Calculated properties

orthorhombic Be2BaGe2O7 [Pmn21] by r2SCAN -> cell volume per atom 11.8 Å^3/atom
tetragonal ZrBa2Se4 [I4/mmm] by r2SCAN+rVV10 -> calculated VBM–CBM gap 0.56 eV
K2AuH4 [I4/mmm] by r2SCAN -> E_f -0.18 eV per atom
triclinic Gd5Rb17O16 [P-1] by r2SCAN -> E_f -2.00 eV per atom
tetragonal ZnGdBr5 [P4/n] by r2SCAN+rVV10 -> maximum local moment m_max 6.97 Bohr magnetons, Js 0.00 T, energy advantage of parallel spin alignment over the best alternative arrangement -1 meV per magnetic atom
orthorhombic Cu4Mn3As3 [Cmcm] by r2SCAN+rVV10 -> maximum local moment m_max 3.90 Bohr magnetons, Js 0.00 T, Fermi-level spin polarization magnitude 0.0 %, energy advantage of parallel spin alignment over the best alternative arrangement -156 meV per magnetic atom
monoclinic InAu2BSe4 [C2/c] by r2SCAN+rVV10 -> magnetization M 0.00 μ_B/atom
tetragonal NiK2F5 [P4/mmm], double counting: following, kelvin: 600 by PBEsol+DMFT at 600 K with no U on the anions, paramagnetic -> Eg (DMFT, paramagnetic) 0.0 eV, mass renormalisation factor within DMFT 2.9, DMFT Sommerfeld coefficient Cel/T per formula unit 9.9 mJ/(mol K²), maximum persistent local magnetic moment along one axis in the paramagnetic state (DMFT) 0.8 Bohr magnetons, largest instantaneous local magnetic moment along one axis from DMFT 1.36 Bohr magnetons
trigonal Pd3CsSe3S [P3m1] by r2SCAN -> maximum local moment m_max 0.12 Bohr magnetons, Js 0.04 T, Fermi-level spin polarization magnitude 56 %, energy advantage of parallel spin alignment over the best alternative arrangement 4 meV per magnetic atom
cubic Os2TaGd [Fm-3m] by r2SCAN -> E_f -0.12 eV per atom
tetragonal InLiSiTe4 [I-4] by HSE06 -> calculated VBM–CBM gap 2.32 eV
BaZnSn [P63/mmc] by r2SCAN -> cell volume per atom 31.7 Å^3/atom; vs expt.: volume 31.37 Å³/atom (diffraction)
orthorhombic Pt2SeS4 [Cmcm] by r2SCAN+rVV10 -> ρ 7.08 g cm⁻³, cohesive energy per atom 4.14 eV per atom
orthorhombic LuLiO2 [Pnma] by DD-r2SCANH with spin-orbit coupling -> calculated VBM–CBM gap 7.52 eV
hexagonal Be6Li [P-6m2] by r2SCAN -> E_f 0.07 eV per atom
hexagonal NiCa6P4 [P63mc] by r2SCAN -> E_f -1.14 eV per atom
perovskite CrLuO3 by r2SCAN+U -> magnetization M 0.00 μ_B/atom
orthorhombic perovskite FeNaF3 by r2SCAN+rVV10 -> ρ 3.81 g cm⁻³, E_hull (compound itself excluded from the hull) 26 meV per atom, cohesive energy per atom 4.38 eV per atom
triclinic Cr2NiSiO6 [P-1] by r2SCAN+U -> ρ 4.79 g cm⁻³, E_hull (compound itself excluded from the hull) 59 meV per atom
hexagonal In2BePd6 [P-62m] by r2SCAN -> cell volume per atom 15.4 Å^3/atom
tetragonal Ni4TmB4 [P42/nmc] by PBE -> E_f -0.45 eV per atom
CsAgHgTe2 [Cmme] by HSE06 -> calculated VBM–CBM gap 1.66 eV
InBr [P4mm] by AFQMC on cohesion (against r2SCAN) -> ΔE_coh (AFQMC − DFT) 0.17 eV per atom
CaSn [Cmcm] by the RPA on formation and cohesion (on PBEsol's orbitals) (remark: from white Sn) -> RPA-calculated E_form -0.69 eV per atom; vs expt.: formation enthalpy -38 kcal/mol (298 K)
monoclinic MnSr2NF5 [C2/m] by r2SCAN+U -> maximum local moment m_max 2.80 Bohr magnetons, Js 0.00 T, energy advantage of parallel spin alignment over the best alternative arrangement -251 meV per magnetic atom
Hf2TiO6 [P21/c] by PBE -> calculated direct gap Eg^dir 2.40 eV
CoU2O6 [C2/c] by r2SCAN+U -> ρ 9.12 g cm⁻³
orthorhombic Cr5As3 [Pnma], compare: mixture by RPBE -> GGA-RPBE atomic volume 14.67 Å^3/atom, ΔEf (RPBE) -0.007 eV per atom, largest atomic magnetic moment calculated with the RPBE functional 2.86 Bohr magnetons
monoclinic W4VTaC3 [Cm] by r2SCAN -> E_f -0.23 eV per atom
tetragonal LuSr2SbO6 [I4/m] by r2SCANh -> magnetization M 0.00 μ_B/atom
Tl2PbTeBr2 [I4/mmm] by r2SCAN -> E_f -0.79 eV per atom
monoclinic YSbO4 [P2/c] by r2SCAN -> cell volume per atom 12.6 Å^3/atom